DFT results

MACE-MPA-0 (machine-learned potential) predicts that RbAuTe2 (space group P63/mmc, No. 194) has a cell volume per atom of 33.5 Å³ per atom.
HSE06@PBE gives In2SeS (space group Pm, No. 6) (biaxial ε∥ = -1.2%, (001) plane) a calculated energy band gap of 1.39 eV.
PBEsol gives a 2D sheet of Zr2VWTe8 (remark: not the ground state) a mean nearest-neighbour distance of 2.755 Å, a thickness between the outermost atoms of 3.716 Å, a lattice parameter a of 7.385 Å, a b of 12.71 Å and an avg. NN distance at the Te site (3 neighbors) of 2.793 Å.
rev-vdW-DF2 gives a 2D sheet of HfMo2Se5Te a WF of 5.11 eV.
MACE-MPA-0 (machine-learned potential) gives InScN2 (space group P3m1, No. 156) (under 3 GPa) a cell volume per atom of 14.8 Å³ per atom.
PBEsol predicts that MoRe (space group Cmm2, No. 35) has an electronic DOS in a window of about ±0.2 eV centered on the Fermi energy of 0.928 states/eV per atom.
PBE+D3(BJ) predicts that In4TeSe2S (space group P3m1) has a cell volume per atom of 29.9 Å³ per atom.
PBEsol gives Li2SnF6 (space group P-31m, No. 162) (-0.5% strain applied along the [11-20] axis) a calculated energy band gap of 4.91 eV.
rev-vdW-DF2 predicts that Mg2SnGeO4 (space group Cm, No. 8) (-3% strain applied along the [100] axis) has an energy difference ΔE with respect to the unstrained lattice of 5.678 meV atom⁻¹ and a uniaxial stress (+ tensile, − compressive) of -4.578 GPa.
PET-OMAD-S (machine-learned potential) gives Nb2AsP (space group Imm2) (+2% biaxial strain in the (001) plane) (remark: without LO-TO splitting) a highest optical phonon frequency at Γ of 351 cm⁻¹.
MACE-MPA-0 (machine-learned potential) gives MnS (space group P63/mmc, No. 194) (under 5 GPa) (remark: doubtful: it relaxed to a cell whose proportions differ from the given one's by over 8%) a cell volume per atom of 13.3 Å³ per atom. When MnS (F-43m) at ambient pressure is measured, the volume is 21.95 Å³/atom (diffraction).
PBEsol gives Nb4TaVC2N4 (space group Cm, No. 8) an electronic DOS in a window of about ±0.4 eV centered on the Fermi energy of 0.470 states/eV per atom.
PBEsol gives hcp Ir (space group P63/mmc, No. 194) a cell volume per atom of 14.1 Å³ per atom. In experiments on Ir (Fm-3m), the volume is 14.15 Å³/atom (diffraction).
HSE06@PBE predicts that YLuAl2O6 (space group P-3m1, No. 164) (+3.6% strain applied along the [0001] axis) has a calculated energy band gap of 5.39 eV.
PBE predicts that In2ClBr (space group P4/mmm, No. 123) has a crystallographic density Dx of 4.727 g/cm³, a mean nearest-neighbour distance of 3.379 Å, a lattice parameter a of 3.931 Å, a unit-cell edge length c of 7.843 Å and an avg. NN distance at the In site (14 neighbors) of 3.627 Å.
PBE predicts that ScYAl2O6 (space group R32, No. 155) has a calculated minimum direct energy gap of 4.077 eV.
LDA predicts that MgHgS2 (space group R3m, No. 160) (-1.6% strain applied along the [11-20] axis) has a lattice parameter a of 4.072 Å, a unit-cell edge length c of 19.65 Å, a crystallographic density Dx of 5.166 g/cm³, a mean nearest-neighbour distance of 2.447 Å, a minimum distance from S to its nearest neighbors of 2.425 Å and a distance from S to its farthest first-shell neighbor of 2.519 Å.
PBE predicts that Hf2Zr3C5 (space group R-3m) (-1% biaxial strain in the (10-10) plane) has a lattice parameter a of 3.318 Å, a unit-cell edge length c of 40.17 Å, a crystallographic density Dx of 9.056 g/cm³, a mean nearest-neighbour distance of 2.323 Å, a minimum distance from Hf to its nearest neighbors of 2.313 Å and a distance from Hf to its farthest first-shell neighbor of 2.333 Å.
rev-vdW-DF2 gives Pb2SSe (space group Amm2, No. 38) a heat of formation of -0.57 eV per atom.
MACE-MPA-0 (machine-learned potential) gives SnSiO4 (space group P-6m2, No. 187) a cell volume per atom of 22.9 Å³ per atom.
PBEsol predicts that Rb2InCuCl6 (space group Fm-3m, No. 225) has a crystallographic density Dx of 3.728 g/cm³, a mean nearest-neighbour distance of 2.681 Å, a lattice parameter a of 10.00 Å and an avg. NN distance at the In site (6 neighbors) of 2.547 Å.
PBEsol predicts that TiPtSi (space group Pnma, No. 62) (biaxial ε∥ = -4.5%, (001) plane) has an energy difference ΔE with respect to the unstrained lattice of 70.84 meV atom⁻¹ and an average of the two in-plane principal stresses (tension taken as positive) of -18.50 GPa.
PET-MAD-S 1.6 (machine-learned potential) gives InAlO3 (space group P63/mmc, No. 194) (biaxial ε∥ = +1%, (0001) plane) a cell volume per atom of 11.0 Å³ per atom.
revPBE predicts that HgBi2 (space group P21/c, No. 14) (cell parameters taken from RhBi2) has an electronic DOS in a window of about ±0.4 eV centered on the Fermi energy of 0.488 states/eV per atom.
r2SCAN predicts that Ti3Mo3Al2C4 (space group P3m1, No. 156) has a crystallographic density Dx of 5.952 g/cm³, a mean nearest-neighbour distance of 2.225 Å, a lattice parameter a of 3.034 Å, a unit-cell edge length c of 18.68 Å and an average distance from the Mo site to the atoms in its nearest-neighbour shell of 2.153 Å.
SevenNet-0 (machine-learned potential) gives InGa2AlSb4 (space group Cm, No. 8) a cell volume per atom of 31.7 Å³ per atom.
GFN1-xTB (tight binding) predicts that spinel Si3N4 (under 20 GPa) has a calculated energy band gap of 4.86 eV. In experiments on Si3N4 (γ, spinel, Fd-3m) at ambient pressure, the band gap is 5.05 eV (direct).
RPBE gives Pb2FeBiO6 (space group P4/mmm, No. 123) (cell parameters taken from Pb2FeNbO6) a magnetic moment of 0.38 Bohr magnetons per atom.
LDA gives Sn3PbO4 (space group Cm) a calculated energy band gap of 1.13 eV.
r2SCAN predicts that Zr3TiN4 (space group Imma, No. 74) has a cell volume per atom of 11.5 Å³ per atom.
PBE predicts that Ni3AgCu2Bi2 (space group Pmm2, No. 25) has a lattice parameter a of 4.240 Å, a b of 5.955 Å, a unit-cell edge length c of 5.160 Å, a crystallographic density Dx of 10.57 g/cm³, a mean nearest-neighbour distance of 2.631 Å and a minimum distance from Cu to its nearest neighbors of 2.530 Å.
PBE+D3(BJ) gives In2SbBi (space group P4mm, No. 99) a lattice parameter a of 4.870 Å, a unit-cell edge length c of 4.818 Å, a crystallographic density Dx of 8.142 g/cm³ and a mean nearest-neighbour distance of 3.063 Å.